Calculated properties

Within HSE06, wurtzite beryllium telluride (P63mc) ((11-20)-plane biaxial strain: -0.75%) is found to have a volume of 22 Å³ per atom. In4NP3 (R3m) ((0001)-plane biaxial strain: +2%) was studied in PET-OMAD-S (machine-learned potential), where its volume equals 23 Å³ per atom. CsKNaAu3Bi2 (R3m) was studied in PBEsol, where its volume equals 30 Å³ per atom. As measured, BAs (F-43m) at ambient pressure has a volume of 13.63 Å³/atom (diffraction). wurtzite BAs (P63mc) (at 8 GPa) was studied in GFN1-xTB (tight binding), where its volume equals 12 Å³ per atom. As measured, Ga2Se3 (Cc) has a volume of 24.56 Å³/atom (diffraction). Within r2SCAN, gallium(III) selenide (Ga2Se3) (R-3c) is found to have a volume of 22 Å³ per atom. CoNi3Mn4 (Im-3m) was studied in PET-OMat-S (machine-learned potential), where its volume equals 12 Å³ per atom. Within PET-OMat-S (machine-learned potential), Nb2W (I4/mmm) is found to have a volume of 18 Å³ per atom. Within PBEsol, CsRbK2I4 (P2/m) (at 4 gigapascals) is found to have a volume of 38 Å³ per atom. Within PBEsol, Li2CdGeSe2Te2 (C2) is found to have a volume of 27 Å³ per atom. Within AM05, PbMg4SeTe4 (I4/mmm) (at 4 gigapascals) is found to have a volume of 25 Å³ per atom. TiMoN (Imma) was studied in WC, where its volume equals 12 Å³ per atom. Ag3Au (P63/mmc) was studied in EAM (force field), where its volume equals 17 Å³ per atom.